First-principles data

Compound; Space group; observed; Theory; Average volume per atom [Å³ per atom]
HfZrGeSiO8; Pm, No. 6; -; vdW-DF2; 11.5
Al5CuNi4; C2/m, No. 12; -; SevenNet-0 (machine-learned potential); 13.3
MgS2; R-3m, No. 166; -; MACE-MPA-0+D3(BJ) (machine-learned potential); 19.8
MgZn3O4; Amm2, No. 38; -; SevenNet-l3i5 (machine-learned potential); 12.4
PdSe2; Pa-3; PdSe2 (Pbca): volume = 21.20 Å³/atom (diffraction); PBE; 20.5
Ir; -; volume = 14.15 Å³/atom (diffraction); PBE; 14.5
FeCo4; C2/m, No. 12; -; PBEsol; 10.6
TiSiO4; C2, No. 5; -; PBE; 21.1
ScHf2ZrN; Cmcm; -; PET-OMat-S (machine-learned potential); 18.8
MgZn3Se4; P-43m, No. 215; -; rev-vdW-DF2; 24.4
CuPt-ordered Ga2PAs; R3m; -; PET-OMat-S (machine-learned potential); 22.3
Sn2GeSiO8; Pmmm, No. 47; -; r²SCAN; 10.4
Sn3Ge8Si3; Cm; -; PBE; 25.5
ZrSn2PtSe8; P2/m; -; PBE+D3(BJ); 24.5
Ta2NbC3; I4/mmm, No. 139; -; PET-OMat-S (machine-learned potential); 11.3
Mg3Cd3Se4S2; Cm, No. 8; -; MACE-MPA-0 (machine-learned potential); 27.4
ScAlO3; R3c; ScAlO3 (Pnma): volume = 9.30 Å³/atom (283 K, diffraction); MACE-MPA-0 (machine-learned potential); 10.0
TiP-type HfAs; P63/mmc; -; PBEsol; 19.3
MoSeTe; P-3m1; -; PET-MAD-S 1.6+D3(BJ) (machine-learned potential); 23.1
In2Ga4P3As3; P1; -; PET-OMat-S (machine-learned potential); 24.1
CdZn2S3; I-4m2, No. 119; -; PBE; 22.0
rock-salt YN; Fm-3m, No. 225; volume = 14.50 Å³/atom (diffraction); PET-OMat-S (machine-learned potential); 14.7
Pb2HfZrO6; P4mm; -; PBEsol; 14.2
MnFeNi2Pt4; I4/mmm, No. 139; -; PBEsol; 13.3
HfTi3Si4; Pmmm, No. 47; -; PBEsol; 14.8
ScAl3N4; Pm-3m, No. 221; -; PBEsol; 9.2
ZrTaC2; P4/mmm; -; PBEsol; 11.7
InGaSbAs; Pm; -; PBE; 29.9
PtAu; P4/mmm, No. 123; -; PBE; 16.8
Ba3SrTa2O9; P-3m1, No. 164; Ba3SrTa2O9 (P63/mmc): volume = 16.34 Å³/atom (diffraction); MACE-MPA-0+D3(BJ) (machine-learned potential); 15.7
Mo4STe7; Pm; -; PBE+D3(BJ); 23.3
W12TaMo; P-1; -; EAM (force field); 16.0